We ran DFT-LDA on GeSi$_{2}$ (Imma) (pressure: 6 GPa) (remark: doubtful: the gap is so narrow that the bands may be inverted) and found that its mean electron mass is 0.27 m_e. We ran GGA-PBEsol on CdZnSnO4 (Imma) (-3% uniaxial strain along [100]) and found that its calculated smallest direct gap is 0.457 eV. We ran GGA-PBE on ordered VSSe$_{0.5}$Te$_{0.5}$ (P3m1) and found that its density of states within about 0.2 eV of the Fermi level is 0.361 states/eV per atom, its spin polarisation near the Fermi level is -45.14 % and its largest spin moment on one atom is 1.076 μB. When lithium magnesium iron oxide (LiMg$_{6}$FeO$_{8}$) (P4/mmm) is calculated with PBE+U, the volume is 9 Å³/atom. We ran DFT-LDA on 1T-TiTe2 (P-3m1) (+2.4% uniaxial strain along [1-100]) and found that its density of states within about 0.2 eV of the Fermi level is 0.460 states/eV per atom, its mean Fermi velocity is 4.336 10⁵ m/s, its energy relative to the unstrained cell is 3.654 meV/atom and its uniaxial stress, positive in tension is 1.872 GPa. In experiments on LaBr3 (P63/m), the band gap is 5.9 eV. When hexagonal LaBr$_{3}$ is calculated with LAK, the calculated band gap is 3.9 eV. We ran GGA-PBE on HfSiC$_{2}$ (P6$_{3}$mc) and found that its energy of formation is -0.1 eV/atom. When copper iron vanadium oxide (CuFeVO$_{4}$) (C222$_{1}$) is calculated with r2SCAN meta-GGA, the largest spin moment on one atom is 3.610 μB. When Cu2ClI (P4mm) is calculated with r2SCAN+D4, the mean electron mass is 0.29 m_e. When erbium tantalum carbide (ErTaC$_{2}$) (R$\bar{3}$m) is calculated with PBE+U, the net moment is 0.7 μB/atom. We ran PBE0@PBE on MgCdSnGeO6 (R3) and found that its calculated band gap is 4.0 eV. We ran PET-MAD-S 1.6 (machine-learned potential) on Ru4GeSn3 (R3) and found that its elastic constant C44 is 55.30 GPa, its Poisson's ratio (Hill average) is 0.306, its longitudinal speed of sound in a polycrystal is 4.625 km/s, its transverse speed of sound in a polycrystal is 2.446 km/s and its elastic Debye temperature is 319.2 K. We ran rev-vdW-DF2 on SbBN2 (P-6m2) and found that its density of states within about 0.2 eV of the Fermi level is 0.412 states/eV per atom and its mean Fermi velocity is 3.535 10⁵ m/s. We ran GFN1-xTB (tight binding) on ordered WS$_{0.75}$Se$_{1.25}$ (P3m1) (P3m1 atomic arrangement with 15% mixed pairs) and found that its energy relative to the P3m1 order with 30% unlike pairs is 8.151 meV/atom. We ran PET-OMat-S (machine-learned potential) on intermetallic ThAu$_{2}$Al$_{2}$ (P4/nmm) ((110) biaxial strain, ε$_{∥}$ = +1.5%, ε$_{⊥}$ = 0) (remark: without LO-TO splitting) and found that its top optical phonon is 313 cm-1. When calcium iridium oxide (Ca$_{2}$IrO$_{4}$) (Cmce) is calculated with rSCAN, the calculated band gap is 0.0 eV. When D022 VAl3 (I4/mmm) (+3.6% biaxial strain in the (001) plane) is calculated with WC, the calculated band gap is 0.0 eV. When Ag3Cu3Sn2 (R3m) (on the lattice of Ni3Cu3Sn2) is calculated with GGA-PBE, the mean distance to the nearest neighbour is 2.528 Å and the mean distance from the Ag site to its first shell of neighbours is 2.768 Å. We ran GGA-PBE on magnesium copper sulfide (MgCu$_{3}$S$_{4}$) (P4mm) (pressure: 16 GPa) and found that its change in volume is -23.14 %. In experiments on CaO (Fm-3m), the band gap is 7.09 eV (rock-salt). We ran revPBE on rock-salt CaO (Fm-3m) and found that its calculated band gap is 3.6 eV. We ran MEAM (force field) on Mn3Fe4Ni (C2/m) (remark: without LO-TO splitting) and found that its top optical phonon is 287 cm-1. We ran MACE-MPA-0 (machine-learned potential) on intermetallic Ag$_{3}$Cu$_{2}$AuSn$_{2}$ (R3m) (remark: without LO-TO splitting) and found that its top optical phonon is 146 cm-1. When scandium silver zirconium oxide (ScAgZr$_{2}$O$_{6}$) (I$\bar{4}$2m) is calculated with GGA-PBEsol, the calculated smallest direct gap is 1.979 eV. When ordered InP$_{0.75}$Sb$_{0.25}$ (Amm2) (uniaxial strain ∥ [010]: +2.4%) is calculated with GGA-PBE, the longest distance from P to its first shell of neighbours is 2.685 Å and the mean transverse strain is -0.646 %. When lithium iridium osmium oxide (Li$_{2}$IrOsO$_{6}$) (R3) is calculated with PET-OMat-S (machine-learned potential), the volume is 10 Å³/atom. When TiPS$_{3}$ (R$\bar{3}$) (at the lattice parameters of TiPSe$_{3}$) is calculated with r2SCAN meta-GGA, the net moment is 0.2 μB/atom. We ran GGA-PBEsol on tantalum titanium vanadium carbide (Ta$_{2}$TiVC$_{4}$) (Pmmm) (-1.6% equibiaxial strain in (010)) and found that its lattice constant a is 3.026 Å, its lattice constant b is 4.366 Å, its lattice constant c is 6.055 Å, its density is 10.56 g/cm³, its mean distance to the nearest neighbour is 2.134 Å and its shortest distance from C to its first shell of neighbours is 2.127 Å. We ran GGA-PBEsol on an atomically thin sheet of GeSb$_{2}$Se$_{2}$Te$_{2}$ (remark: doubtful) and found that its ionization energy is 5.6 eV. When Pb2SiSe4 (P21/c) (+2% uniaxial strain along [001]) is calculated with HSE06@PBE, the calculated smallest direct gap is 2.294 eV. When WMoSi2C4 (P3m1) (P3m1 order with 20% unlike pairs) is calculated with SevenNet-l3i5 (machine-learned potential), the volume is 12 Å³/atom. We ran HSE03 on normal spinel In$_{2}$MgS$_{4}$ and found that its calculated band gap is 2.6 eV. In experiments on Ti (Im-3m), the volume is 17.68 Å³/atom (298 K, diffraction). We ran GFN1-xTB (tight binding) on bcc Ti and found that its volume is 18 Å³/atom.